DFT results

Within MACE-MPA-0 (machine-learned potential), RhSnPb [Cmce] (m/n superlattice, m = 1, n = 1) is found to have a volume of 22 Å³ per atom.
Within vdW-DF3-opt1, cubic CaZrO3 [Pm-3m] is found to have a volume of 14 Å³ per atom. In the lab, it shows a volume of 12.99 Å³/atom (diffraction).